1. CaN2 (#139), (100) face, 7.1 Å film: DFT-PBEsol surface energy 0.64 J/m2
2. TiO2(B), (001) face, 12.7 Å film: DFT (LDA) ionization energy 7.25 eV; vs observed: TiO2 (P42/mnm): ionisation energy 7.36 eV (single crystal, (001) face, photoelectron spectroscopy)
3. ordered Ge1.5SnSi0.5N4 (#6): DFT-PBEsol (remark: doubtful) hole mass (harmonic mean over directions) 3.555 m_e
4. LiAl3, (100) film, about 10 Å thick: PW91 work function 4.07 eV
5. Sc3InAlN5 (I4mm): DFT-PBE calculated widest gap near the Fermi level 0.394 eV, calculated gap between filled and empty levels 0.394 eV
6. ThOS (#129), neutral O-site vacancy, 24-atom cell, from the pure elements: DFT-PBEsol formation energy 5.90 eV
7. α-ScHO2, (010) face, 6.5 Å film: DFT-PBE ionization energy 6.25 eV
8. Y2BNBr2 (#8): PBE+D3(BJ) lattice constant a 6.945 Å, lattice constant b 3.762 Å, lattice constant c 9.920 Å, density 4.661 g/cm³, mean distance to the nearest neighbour 2.191 Å, β of the conventional cell 94.83 °
9. rutile HfO2, (100) face, 7.3 Å film: HSE06@PBE ionization energy 8.79 eV
10. Ga2InP2As (#44), (100) face, 4.0 Å film: DFT-PBE surface energy 0.46 J/m2
11. NiPd (#166), (10-10) face, 6.1 Å film: DFT-PBEsol surface energy 2.02 J/m2
12. Ga2NP (#156), S atom occupying a P lattice site, under -4.5% of biaxial strain in the (0001) plane, 25% S: DFT-PBE lattice constant a 3.392 Å, lattice constant c 6.089 Å, mean distance from the doped site to its 4 nearest neighbours 2.356 Å, change in volume per atom 0.951 %
13. Al3Ni (#166), (11-20) face, 7.2 Å film: DFT-PBEsol work function 4.05 eV
14. zinc-blende SiC, (110) face, 13.9 Å film, hydrogen-capped: PET-MAD-S 1.6 (machine-learned potential) surface energy relative to the bulk and H2 molecules 0.069 J/m²
15. ZnGeN2 (#14), (010) face, 9.6 Å film: DFT-PBEsol ionization energy 5.90 eV
16. α-Si3N4 (#159), C atom occupying a N lattice site (site 4 of 4), 1 in 16: DFT-PBE largest spin moment on one atom 0.728 μB
17. 3R-MoS2 (R3m), sheet, 2 layers: rev-vdW-DF2 (remark: doubtful) electron affinity 4.45 eV; vs observed: MoS2 (P63/mmc): electron affinity 4 eV
18. Cu2GaAlO4 (P-3m1), Hg substituting for Al, 1 in 4: DFT-PBE net spin moment of the cell 1 μB, largest spin moment on one atom 0.115 μB
19. BiSbSe3 (#160), nanosheet, 2 layers: r²SCAN+rVV10 (remark: doubtful) ionization energy 5.72 eV
20. ordered Mg0.5Cd0.25Zn0.25O (#156), (11-20) face, 6.6 Å film: PBE0@PBE electron affinity 3.24 eV
21. K5RbCl6 (#12): DFT-PBE calculated smallest direct gap 5.229 eV
22. ZrMoSe4 (Cm): PBE+D3(BJ) formation energy -0.85 eV/atom
23. Hf2Te2HF3 (#69): DFT-HSE06 calculated band gap 0.49 eV
24. half-Heusler CoTaSb, neutral Co on the Ta site, 24-atom cell, from the pure elements: DFT-PBEsol (remark: doubtful: it includes the strain energy of another functional's geometry) formation energy -0.74 eV
25. PdTiSi2 (#11), Sn atom occupying a Si lattice site (9-fold site), 6.25% Sn: DFT-PBE density of states within about 0.4 eV of the Fermi level 0.472 states/eV per atom
26. monoclinic CoGe, (100) face, 16.9 Å film: DFT (LDA) surface energy 2.17 J/m2
27. PbSbAsO6 (#149): DFT-PBEsol hole mass (harmonic mean over directions) 0.635 m_e, energy of mixing from PbSb2O6 and PbAs2O6 in the P-31m structure 12.63 meV/atom, shear modulus (Hill average) 49.16 GPa, Young's modulus (Hill average) 128.9 GPa, highest zone-centre vibration of the computed cell 657.9 cm⁻¹, Poisson's ratio (Hill average) 0.310
28. FeMnB2, thin (100)-oriented layer, about 7 Å thick (on the ordered crystal's own axes), with V for the outermost Fe: DFT-PBEsol density of states within about 0.2 eV of the Fermi level 0.689 states/eV per atom, spin polarisation near the Fermi level 6.00 %, largest spin moment on one atom 2.454 μB
29. TiTaNb2C4 (P4mm), neutral C vacancy (next to 5 Nb and 1 Ti), 32-atom cell: DFT-r2SCAN density of states within about 0.4 eV of the Fermi level 0.323 states/eV per atom
30. L12 TiPt3 (Pm-3m), Ni substituting for Pt, 1 in 24: MACE-MPA-0 (machine-learned potential) substitution energy 0.40 eV
31. PdPtCo2 (#47), (110) face, 8.7 Å film: DFT-PBE mean distance to the nearest neighbour 2.539 Å, distance between the film's outermost nuclei 6.667 Å, shortest distance between two atoms 2.454 Å
32. Heusler GaMnCo2 (#225), (110) face, 8.1 Å film: PET-OMat-S (machine-learned potential) surface energy 2.15 J/m2